DFT results

With HSE, we obtain for Ge₃Si₃N₈ (No. 146) (+1.5% (0001) biaxial strain, out-of-plane dimension fixed) a computed smallest direct gap of 4.315 eV.
Calculations on α-SeO₂ with MGGAC yield a computed smallest direct gap of 4.548 eV.
With OFR2, we obtain for RbYbSe2 (R-3m) (remark: 4f levels left out) a computed smallest direct gap of 2.940 eV.
With DD-RSH-CAM, we obtain for Sr₂PbO₄ (No. 139) (with the lattice vectors of Sr₂SnO₄) a computed smallest direct gap of 4.840 eV. Experiment gives unstrained Sr2PbO4 (orthorhombic Pbam) a band gap of 1.75 eV (powder, 300 K, UV-Vis diffuse reflectance).
With HSE06+D3, we obtain for FeNb2S6 (Cm) (-1.6% uniaxial strain along [010]) a computed smallest direct gap of 1.880 eV, an energy relative to the unstrained cell of 2.339 meV/atom and a uniaxial stress, positive in tension of -2.456 GPa.
Calculations on monoclinic AlNbO₄ ([010] axis strained uniaxially by +1.5%) with evGW0@PBEsol yield a computed smallest direct gap of 6.396 eV.
With HSE, we obtain for In₃GaPAs₃ (No. 156) (-0.75% equibiaxial strain in (0001)) a computed smallest direct gap of 0.618 eV.
With HSE03, we obtain for CdAl₂O₄ (No. 74) a computed smallest direct gap of 3.633 eV, a hole mass (harmonic mean over directions) of 1.087 m_e, a shear modulus (Hill average) of 91.45 GPa, a Young's modulus (Hill average) of 237.5 GPa, a Poisson's ratio (Hill average) of 0.299 and a longitudinal speed of sound in a polycrystal of 7.837 km/s.
With HSE, we obtain for InGa₅AsSb₅ (No. 156) a computed smallest direct gap of 0.613 eV.
With HSE, we obtain for Ag₃POS₃ (No. 8) a computed smallest direct gap of 2.640 eV.
Calculations on Hf3ZrO8 (Amm2) (+1% biaxial strain in the (001) plane) with evGW0@r2SCAN yield a computed smallest direct gap of 6.287 eV.
With r2SCAN+rVV10, we obtain for BaIn2O4 (R-3m) a computed smallest direct gap of 1.708 eV. In experiments on BaIn2O4 (monoclinic, P21/c), the band gap is 2.8 eV (powder, diffuse reflectance).
Calculations on Ga2Al2P3Sb (R3m) with GW (G0W0 from HSE06) yield a computed smallest direct gap of 1.274 eV.
With DD-r2SCANH, we obtain for AsNO (I212121) a computed smallest direct gap of 5.986 eV.
With GW (G0W0 from HSE06), we obtain for ZnHg3S4 (R3m) a computed smallest direct gap of 0.877 eV.
With r²SCAN, we obtain for double perovskite Sr2AlTaO6 (Fm-3m) (-1% uniaxial strain along [110]) a computed smallest direct gap of 4.057 eV.